1. tetragonal BaIrPb (#129), at a pressure of 2 GPa: r2SCAN meta-GGA calculated VBM–CBM gap 0.00 eV
2. rhombohedral NiCdF₆ (#148): mBJ directionally averaged hole effective mass (harmonic mean) 4.591 m₀
3. cubic RuPdP (#216): AM05 electronic density of states near the Fermi level (within about 0.2 eV) 0.384 states/eV per atom, mean Fermi speed 7.324 10⁵ m/s
4. tetragonal ZrRuCoGa (#131): DFT (PBEsol) electronic density of states near the Fermi level (within about 0.4 eV) 0.389 states/eV per atom, ΔE relative to the F4̄3m configuration 2.231 meV/atom
5. Rb2Li2ZrS4 (C222): DFT (PBEsol) vt (polycrystal) 1.913 km/s, Debye characteristic temperature from elastic data 213.0 K
6. rhombohedral HgCl₂ (#166), in the CdCl₂ lattice: r2SCAN+rVV10 calculated lowest direct band-gap energy E_dir 2.583 eV [experimental value: unstrained HgCl2 (Pnma): band gap 4.4 eV]
7. orthorhombic HfRu₄Ge₃ (#47): r2SCAN meta-GGA ρ 11.55 g/cm³, average nearest-neighbor distance 2.623 Å, length of lattice vector a 3.117 Å, b lattice parameter 4.321 Å, unit cell dimension c 8.547 Å, average distance from the Hf site to its 8 nearest neighbors 2.686 Å
8. Na2H4InO4Cl (P4/nmm): EV93 direction-averaged optical dielectric constant 2.427, static refractive index n(0) averaged over directions 1.558, signed birefringence (nε − nω) -0.019
9. trigonal TiRuAl₃ (#156): HSE06 hybrid DFT electronic density of states near the Fermi level (within about 0.2 eV) 0.306 states/eV per atom
10. trigonal CuGaAs₂Se₆ (#163): rev-vdW-DF2 formation energy from the elements -0.06 eV/atom
11. zinc-blende HgS: PET-OMat-S (machine-learned potential) cell volume per atom 27.0 Å³ per atom [experimental value: volume 25.05 Å³/atom (diffraction)]
12. CrMn3Te8 (R-3m): N12-SX maximum local spin moment 3.181 μ_B